Calculated properties

thorium disulphide [P4/nmm, #129] by DFT (PBEsol) -> volume per atom 22.0 Å³ per atom; vs measured: ThS2 (Pnma): volume = 22.29 Å³/atom (diffraction)
CaIn2SiO6 [Cc, #9], -1.2% (001) biaxial strain by HSE06 hybrid DFT -> calculated direct gap Eg,dir 3.868 eV